Computed values

Nb₃VAu₂ [Pm] by LDA => electronic density of states near the Fermi level (within about 0.4 eV) 0.741 states/eV per atom
RuGe [P6₃/mmc], starting from the NiAs-type structure by PBEsol => theoretical E_gap 0.00 eV [experimental value: RuGe (B20 cubic, P213): band gap = 0.15 eV (ceramic, electrical resistivity)]
V₅Se₂S₂ [C2/m] by PET-OMat-S (machine-learned potential) => V/N 15.1 Å³/atom
PtLi₅ [C2/m], lattice parameters set to PtAu₅ values by r2SCAN => nearest-neighbor distance averaged over all atoms 2.661 Å, average distance from the Li site to its 12 nearest neighbors 2.938 Å